With PBEsol, we obtain for MnNaH4 (Cmmm) a volume per atom of 10 Å³/atom.
With r2SCAN, we obtain for Zr3Si3N8 (R3) a volume per atom of 12 Å³/atom.
Calculations on Si3C (R3m) (-1% uniaxial strain along [0001]) with PBEsol (remark: doubtful: the k-mesh, or the interpolation on it, may be too coarse) yield a volume per atom of 14 Å³/atom.
With PBEsol, we obtain for NiCuAl4 (P4/mmm) a volume per atom of 15 Å³/atom.
With PBE+D3(BJ), we obtain for Br2Cl3F3 (Cm) a volume per atom of 22 Å³/atom.
With r2SCAN, we obtain for AlGaZnO4 (Imma) ((100) biaxial strain, ε = +3%) a volume per atom of 10 Å³/atom.
With PBE, we obtain for TiZrSn2O6 (Pmm2) a volume per atom of 14 Å³/atom.
With BLYP, we obtain for VCoSe4 (Cmmm) (under 2.5 GPa) a volume per atom of 21 Å³/atom.
With PBEsol, we obtain for TiZrSrBaO6 (F-43m) (under 5 GPa) a volume per atom of 13 Å³/atom.
With PBE+U, we obtain for BiCo4SrO7 (Cmc21) a volume per atom of 14 Å³/atom.
With PBEsol, we obtain for cubic SrHfO3 (Pm-3m) a volume per atom of 14 Å³/atom.
With r2SCAN, we obtain for LiHF2 (R-3m) a volume per atom of 8 Å³/atom.
With PBE, we obtain for IrO2 (P42/mnm) a volume per atom of 11 Å³/atom. Experiment gives it a volume of 10.68 Å³/atom (diffraction).
With PET-OMAD-S (machine-learned potential), we obtain for SnGe2S3 (Cm) a volume per atom of 21 Å³/atom.
With PBEsol, we obtain for hcp gold (remark: doubtful) a volume per atom of 17 Å³/atom. Measurements on it find a volume of 17.77 Å³/atom (diffraction).
With r2SCAN+D3(BJ), we obtain for SnTiS4 (P-6m2) a volume per atom of 21 Å³/atom.